{"formula": "Ta8Hg", "sg": "I4/mmm", "xc": "r²SCAN+SOC", "cell volume per atom [Å³ per atom]": 18.2}
{"formula": "InGaYP3", "sg": "P63mc", "xc": "r²SCAN+rVV10", "cell volume per atom [Å³ per atom]": 25.5}
{"formula": "L21 HfPd2In", "xc": "PET-OMAD-S (machine-learned potential)", "cell volume per atom [Å³ per atom]": 17.2}
{"formula": "Rh2FeAl", "sg": "P4/mmm, No. 123", "xc": "MACE-MPA-0 (machine-learned potential)", "cell volume per atom [Å³ per atom]": 13.7}
{"formula": "rock-salt CaTe", "sg": "Fm-3m", "case": "+3% biaxial strain in the (110) plane", "xc": "DFT-r2SCAN", "cell volume per atom [Å³ per atom]": 34.0, "lab value": "unstrained CaTe (Fm-3m): volume = 31.93 Å³/atom (diffraction)"}
{"formula": "Na2BiInS4", "sg": "P2/m", "xc": "DFT (LDA)", "cell volume per atom [Å³ per atom]": 21.6}
{"formula": "LaAgOSe", "sg": "P4/nmm, No. 129", "case": "+1% uniaxial deformation along [001]", "xc": "vdW-DF2", "cell volume per atom [Å³ per atom]": 22.3}
{"formula": "PtRh", "sg": "P4/mmm, No. 123", "xc": "DFT-r2SCAN", "cell volume per atom [Å³ per atom]": 14.5}
{"formula": "BaZnTe2O7", "sg": "Ama2, No. 40", "case": "at 7.5 GPa", "xc": "SevenNet-l3i5 (machine-learned potential)", "cell volume per atom [Å³ per atom]": 13.6, "lab value": "BaZnTe2O7 (Ama2) at ambient pressure: volume = 14.12 Å³/atom (296 K, diffraction)"}
{"formula": "3C-BaCrO3", "xc": "DFT-PBEsol", "remark": "not the ground state", "cell volume per atom [Å³ per atom]": 11.7}
{"formula": "CsSiS3", "sg": "P-1, No. 2", "case": "-1.5% uniaxial deformation along [100]", "xc": "optB88-vdW", "cell volume per atom [Å³ per atom]": 28.1}
{"formula": "In4GaAsSb4", "sg": "R3m", "xc": "PET-MAD-S 1.6 (machine-learned potential)", "cell volume per atom [Å³ per atom]": 32.4}